Calculated properties

Calculations on Y2VN2O2 (space group P-6m2) (at 2.5 GPa) with PBEsol yield a magnetization M of 0.09 μB/atom.
With optB88-vdW, we obtain for FeCo4Ni (space group P3m1) a magnetization M of 1.56 μB/atom.
With rev-vdW-DF2, we obtain for ferrous telluride (space group Cmme) (+2.4% biaxial strain in the (001) plane, other dimensions held) a magnetization M of 0.00 μB/atom.
Measurements on unstrained AlFe2Mn (L21) find a saturation moment per atom of 0.395 μB (spontaneous magnetisation at 4.2 or 5 K). With LDA, we obtain for AlFe$_{2}$Mn (space group I4/mmm) (-0.75% biaxial strain in the (100) plane) a magnetization M of 0.00 μB/atom.
Calculations on Ca2TiVO6 (space group P-1) with PBE+U yield a magnetization M of 0.00 μB/atom.
With r2SCAN+rVV10, we obtain for MnSbTe3 (space group C2/m) a magnetization M of 0.00 μB/atom.
As measured, unstrained CoLi2Cl4 (Cmmm) has a saturation moment per atom of 0.34 μB (powder, in a saturating field, 2.5 K, SQUID magnetisation at 70 kOe). Calculations on CoLi$_{2}$Cl$_{4}$ (space group Cmmm) (-4.5% biaxial strain in the (001) plane) with r2SCAN yield a magnetization M of 0.43 μB/atom.
Calculations on V$_{3}$C$_{2}$F (space group P$\bar{4}$m2) with PBE yield a magnetization M of 0.31 μB/atom.
Calculations on Al$_{2}$CoIr (space group P4/mmm) with r2SCAN yield a magnetization M of 0.09 μB/atom.
With PBE, we obtain for ScFeRh (space group Imma) (-3% biaxial strain in the (001) plane) a magnetization M of 0.64 μB/atom.
With LDA, we obtain for V$_{4}$S$_{7}$Se (space group R3m) a magnetization M of 0.17 μB/atom.
With revPBE, we obtain for ilmenite-type MnSnO$_{3}$ (space group R$\bar{3}$) (at 7.5 GPa) a magnetization M of 0.00 μB/atom.
Calculations on Ni$_{2}$PdFe (space group R3m) (-2% uniaxial strain along [0001]) with r2SCAN yield a magnetization M of 1.20 μB/atom.
Calculations on Mn$_{5}$PbSeTe$_{5}$ (space group P3m1) with PBE yield a magnetization M of 2.06 μB/atom.
With RPBE, we obtain for AlRhCo (space group P3m1) a magnetization M of 0.37 μB/atom.
Calculations on CoNi2Cu (space group P2/m) (-0.8% uniaxial strain along [010]) with PBE yield a magnetization M of 0.68 μB/atom.